rock-salt GeSe (space group Fm-3m) by PBE => cell volume per atom 22.7 A^3/atom [lab value: GeSe (Pnma): volume 22.91 Å³/atom (diffraction)]
PbTe (space group P6₃/mmc) by BLYP => cell volume per atom 47.1 A^3/atom [lab value: PbTe (Fm-3m): volume 33.60 Å³/atom (diffraction)]